Within GGA-PBEsol, GaAlP2 in R3m (+3.6% shear strain between [0001] and [1-100]) is found to have a lowest optical phonon at the zone centre (negative if imaginary) of 76.44 cm⁻¹.

Within PBE+D3(BJ), Bi2O2Se in No. 139 (uniaxial strain ∥ [001]: -4.5%) is found to have a lowest optical phonon at the zone centre (negative if imaginary) of 46.42 cm⁻¹.

2H-SiGe (uniaxial strain ∥ [1-100]: +2%) was studied in PET-MAD-S 1.6 (machine-learned potential), where its lowest optical phonon at the zone centre (negative if imaginary) equals 80.96 cm⁻¹.

LaScO3 in P3m1 was studied in SevenNet-0+D3(BJ) (machine-learned potential), where its lowest optical phonon at the zone centre (negative if imaginary) equals 123.0 cm⁻¹.

Within GGA-PBEsol, CaH12O6Br2 in No. 150 (uniaxial strain ∥ [0001]: -0.5%) is found to have a lowest optical phonon at the zone centre (negative if imaginary) of 62.91 cm⁻¹, a mean electronic relative permittivity of 2.753, a long-wavelength refractive index (mean over directions) of 1.659 and a birefringence (extraordinary less ordinary index) of -0.051.

FePI in Pmn21 was studied in GGA-PBEsol, where its lowest optical phonon at the zone centre (negative if imaginary) equals 116.8 cm⁻¹.

LiH in Fm-3m (-1.6% uniaxial strain along [111]) was studied in PBEsol+D3(BJ), where its lowest optical phonon at the zone centre (negative if imaginary) equals 709.5 cm⁻¹, its mean electronic relative permittivity equals 4.907, its long-wavelength refractive index (mean over directions) equals 2.215 and its birefringence (extraordinary less ordinary index) equals 0.002. In the lab, unstrained LiH (Fm-3m) shows a refractive index of 1.9847 (at 589.2 nm, 298 K, prism refraction). In the lab, unstrained LiH (NaCl type, Fm-3m) shows an electronic permittivity of 3.6 (infrared reflectivity oscillator fit).

ScSbTe3 in No. 71 was studied in SevenNet-l3i5 (machine-learned potential), where its lowest optical phonon at the zone centre (negative if imaginary) equals -55.36 cm⁻¹.

Within MACE-MPA-0 (machine-learned potential), Au2RbK in No. 225 (biaxially strained by -0.8% in the (001) plane) is found to have a lowest optical phonon at the zone centre (negative if imaginary) of 23.66 cm⁻¹.

Within PET-MAD-S 1.6 (machine-learned potential), MgCdSe2 in P3m1 is found to have a lowest optical phonon at the zone centre (negative if imaginary) of 51.12 cm⁻¹.

Within GGA-PBEsol, MgO (biaxially strained by +3% in the (111) plane) is found to have a lowest optical phonon at the zone centre (negative if imaginary) of 345.4 cm⁻¹, a mean electronic relative permittivity of 3.237, a long-wavelength refractive index (mean over directions) of 1.799 and a birefringence (extraordinary less ordinary index) of -0.015. Experimentally, unstrained MgO (Fm-3m) has a refractive index of 1.736 (mean index). Experimentally, unstrained MgO (NaCl type, Fm-3m) has an electronic permittivity of 2.95 (infrared reflectivity oscillator fit).

A 2D slab of BiI3 was studied in GGA-PBE, where its lowest optical phonon at the zone centre (negative if imaginary) equals 25.77 cm⁻¹.

Within PET-OMat-S (machine-learned potential), Bi2SbTe3 in No. 164 (remark: doubtful: it relaxed to a cell whose proportions differ from the given one's by over 8%) is found to have a lowest optical phonon at the zone centre (negative if imaginary) of 55.68 cm⁻¹.

Heusler SnFe2Ti was studied in PET-OMat-S (machine-learned potential), where its lowest optical phonon at the zone centre (negative if imaginary) equals 226.5 cm⁻¹.

Within r²SCAN, hexagonal close-packed La (biaxially strained by -1.6% in the (0001) plane) is found to have a lowest optical phonon at the zone centre (negative if imaginary) of 28.27 cm⁻¹.

Within MACE-MPA-0 (machine-learned potential), Nb2Mo4N3 in No. 12 is found to have a lowest optical phonon at the zone centre (negative if imaginary) of 82.07 cm⁻¹.

TiZrPb2O6 in No. 99 was studied in GGA-PBE, where its lowest optical phonon at the zone centre (negative if imaginary) equals 46.06 cm⁻¹, its mean electronic relative permittivity equals 6.168, its long-wavelength refractive index (mean over directions) equals 2.484 and its birefringence (extraordinary less ordinary index) equals -0.081. Experimentally, PbZr0.5Ti0.5O3 (alloy, P4mm) has a refractive index of 2.54 (film, ellipsometry at 633 nm). Experimentally, PbZr0.5Ti0.5O3 (perovskite, P4mm) has an electronic permittivity of 5.64 (film, spectroscopic ellipsometry).

Within MACE-MPA-0 (machine-learned potential), AuTh2 in No. 140 is found to have a lowest optical phonon at the zone centre (negative if imaginary) of 49.23 cm⁻¹.

Within PET-MAD-S 1.6 (machine-learned potential), AlScY2N4 in No. 160 is found to have a lowest optical phonon at the zone centre (negative if imaginary) of 118.7 cm⁻¹.

1T-SnSe2 (uniaxial strain ∥ [1-100]: -1.5%) was studied in PBE+D3(BJ), where its lowest optical phonon at the zone centre (negative if imaginary) equals 122.2 cm⁻¹.

In4Te2SeS in No. 42 was studied in PET-OMAD-S (machine-learned potential), where its lowest optical phonon at the zone centre (negative if imaginary) equals -27.67 cm⁻¹.

Within PW91, β-Sn in No. 141 (biaxially strained by -2% in the (001) plane) is found to have a lowest optical phonon at the zone centre (negative if imaginary) of 49.92 cm⁻¹.

A 2D slab of GaTlSe2 was studied in GGA-PBEsol, where its lowest optical phonon at the zone centre (negative if imaginary) equals 38.82 cm⁻¹.

In2PAs in No. 115 was studied in GFN1-xTB (tight binding), where its lowest optical phonon at the zone centre (negative if imaginary) equals 20.67 cm⁻¹.

MoSSe in P-6m2 (+0.75% biaxial strain in the (0001) plane) was studied in LDA, where its lowest optical phonon at the zone centre (negative if imaginary) equals 31.85 cm⁻¹.

SnSiC2 in P-4m2 (+2.4% biaxial strain in the (001) plane, other dimensions held) was studied in GGA-PBE, where its lowest optical phonon at the zone centre (negative if imaginary) equals 228.8 cm⁻¹, its mean electronic relative permittivity equals 8.939 and its long-wavelength refractive index (mean over directions) equals 2.990.

L10 PtPd in P4/mmm (+1.5% biaxial strain in the (001) plane, other dimensions held) was studied in EAM (force field), where its lowest optical phonon at the zone centre (negative if imaginary) equals 110.5 cm⁻¹.

InGaP2 in P-4m2 (on the lattice of InGaAs2) was studied in SevenNet-l3i5 (machine-learned potential), where its lowest optical phonon at the zone centre (negative if imaginary) equals 99.92 cm⁻¹.

Within r²SCAN+rVV10, BN in No. 187 (biaxially strained by +2% in the (0001) plane) is found to have a lowest optical phonon at the zone centre (negative if imaginary) of 57.67 cm⁻¹.

β-InSe was studied in PBE+D3(BJ), where its lowest optical phonon at the zone centre (negative if imaginary) equals 17.22 cm⁻¹.

Ge3Si in No. 164 (uniaxial strain ∥ [0001]: +1.6%) was studied in PET-OMAD-S (machine-learned potential), where its lowest optical phonon at the zone centre (negative if imaginary) equals 51.20 cm⁻¹.

Within GGA-PBE, LiNO3 in R-3c is found to have a lowest optical phonon at the zone centre (negative if imaginary) of 114.7 cm⁻¹, a mean electronic relative permittivity of 2.601, a long-wavelength refractive index (mean over directions) of 1.613 and a birefringence (extraordinary less ordinary index) of -0.276. Experimentally, it has a refractive index of 1.729 (powder, at 589 nm, in the basal plane, grain immersion in white light).